Computed values

rock-salt AlN (+1.6% biaxial strain in the (111) plane, other dimensions held) was studied in GW (G0W0@PBE), where its calculated E_g equals 5.60 eV. In experiments on unstrained AlN (P63mc), the band gap is 6.23 eV (300 K). orthorhombic NiFeB2 (Pmn21) (+2.25% shear strain between [001] and [010]) was studied in PBE, where its calculated E_g equals 0.00 eV. Within PBE0@PBE, monoclinic Cs2O6IBr (Cm) (-3% biaxial strain in the (001) plane) is found to have a calculated E_g of 4.93 eV. TaAsI (P-6m2) (on the lattice of TaPI) was studied in PBE, where its calculated E_g equals 0.00 eV. Within PBE+D3(BJ), InAlN2 (P3m1) (+1% biaxial strain in the (11-20) plane) is found to have a calculated E_g of 0.89 eV. In experiments on Al0.5In0.5N (alloy, wurtzite, P63mc), the optical gap is 2.56 eV (film, sputtered on sapphire, degenerate n-type 10^20-10^21 cm-3, Burstein-Moss shifted). Within r²SCAN0, pyrochlore Hf2La2O7 is found to have a calculated E_g of 7.22 eV. Experimentally, Hf2La2O7 (pyrochlore, Fd-3m) has an optical gap of 5.55 eV (film, indirect, annealed at 950 C, transmittance Tauc plot). Within PBE+D4, tetragonal CaSe2 (I4/mmm) (remark: doubtful: the gap is so narrow that the bands may be crossed or inverted) is found to have a calculated E_g of 0.12 eV. Within PBEsol, hexagonal SnCu3 (P63/mmc) (+3% uniaxial strain along [1-100]) is found to have a calculated E_g of 0.00 eV. Measurements on unstrained SnCu3 (phase not stated) find a band gap of 0 eV (a metal, no gap). Within r2SCAN, rock-salt NaCl is found to have a calculated E_g of 6.04 eV. Measurements on NaCl (Fm-3m) find a band gap of 9.0 eV. Within LAK, tetragonal Ta2MgSrN4 (I-4m2) is found to have a calculated E_g of 0.00 eV. trigonal Y2Ge2O5 (P-3m1) was studied in HSE06@PBE, where its calculated E_g equals 1.55 eV. rhombohedral Zr2GeSiO8 (R3m) was studied in PW91, where its calculated E_g equals 4.55 eV. Within HSE06@PBE, orthorhombic AlGa3AsP2Sb (Pmm2) is found to have a calculated E_g of 1.20 eV. Within LDA, monoclinic Ni2Ti2GeSi3 (Pm) is found to have a calculated E_g of 0.00 eV. tetragonal ZrHfSrBaO6 (P4/nmm) was studied in PBE0@PBE, where its calculated E_g equals 5.97 eV. tetragonal RhLaGe3 (I4mm) (+1% biaxial strain in the (001) plane) was studied in PBE, where its calculated E_g equals 0.00 eV. Experimentally, unstrained RhLaGe3 (I4mm) has a band gap of 0 eV (a metal, no gap).